PET-OMat-S+D3(BJ) (machine-learned potential) predicts that a (100) slab of Sr2TiSnO6 (strontium titanium tin oxide) (space group I4/m) (d_slab = 8.4 Å) has a surface energy per unit area of 1.3 J m-2.

DFT-PBE predicts that a (100) slab of TiMo3CN (space group Imm2) (d_slab = 4.3 Å) has a surface energy per unit area of 2.0 J m-2.

DFT-r2SCAN gives Sn2SO3 (space group R-3m) a ΔHf of -1.4 eV/atom.

PW91 gives Bi substituting for Zn in LaZnPO (space group P4/nmm) (under -2.4% of biaxial strain in the (001) plane (on the ordered crystal's own axes), 1 in 8) (remark: doubtful: it includes the strain energy of another functional's geometry) an energy of substitution of 4.1 eV.

WC predicts that a (11-20) slab of BiPd intermetallic (space group P63/mmc) (d_slab = 6.5 Å) (remark: doubtful: it includes the strain energy of another functional's geometry) has a surface energy per unit area of 1.0 J m-2.

DFT-PBE predicts that a (001) slab of PdNiSi2 (palladium nickel silicide) (space group P21/m) (d_slab = 5.9 Å) has a vacuum work function of 4.6 eV.

vdW-DF predicts that pyrophanite (manganese(II) titanate) has a largest local magnetic moment (spin contribution) of 4.313 Bohr magnetons. As measured, it has an ordered moment of 4.55 μB (I, for Mn, neutron diffraction).

DFT-PBEsol gives a (110) slab of NbRu2Al intermetallic (space group P4/mmm) (d_slab = 8.8 Å) (remark: doubtful: it includes the strain energy of another functional's geometry) a surface energy per unit area of 2.5 J m-2.

DFT-PBEsol predicts that a (110) slab of YNbPd intermetallic (approx. thickness 9 Å, Au instead of the outermost Pd) has an average nearest-neighbor distance of 2.732 Å, a height difference Δz between the highest and lowest atoms of 7.658 Å and a nearest-neighbour distance from a substitution site to the rest of the slab of 2.732 Å.

DFT-PBEsol predicts that the (100) surface of TaWSi4 (space group Cmmm) (6.9 Å film) has a vacuum work function of 4.3 eV.

DFT-PBE gives hafnium mononitride (space group P63/mmc) a mean atomic volume of 12 Å^3/atom. Experimentally, HfN (Fm-3m) has a volume of 11.53 Å³/atom (diffraction).

DFT-PBEsol gives Cd3S2Se (space group P3m1) a calculated largest spacing between adjacent energy levels near the Fermi level of 0.637 eV and a calculated occupied-unoccupied gap of 0.637 eV.

DFT-r2SCAN gives a P-for-C substitution (next to 4 Si) in ordered Sn0.5Si1.5GeC (space group R3m) (25% P-doped) a D(E) averaged from about 0.4 eV below to about 0.4 eV above EF of 0.165 states/eV per atom.

PET-OMat-S (machine-learned potential) predicts that ordered ZrGe0.5Si1.5 (space group C2/m) has a mean atomic volume of 17 Å^3/atom.

PET-OMat-S (machine-learned potential) gives a neutral vacant Ni site in RuNiGe4 (ruthenium nickel germanide) (space group R-3m) (24-atom supercell, elemental reference states) a formation enthalpy of 1.2 eV.

DFT-PBE predicts that ordered Sn0.5Ge0.25Si0.25 (space group R3m) has a C44 of 28.59 GPa, a polycrystalline Poisson's ratio ν (Hill average) of 0.234, an empirically estimated Vickers hardness of 4.850 GPa, a vL (polycrystal) of 4.367 km s⁻¹, a polycrystalline shear wave velocity of 2.573 km s⁻¹ and a Debye temperature ΘD from the average sound velocity of 276.5 K.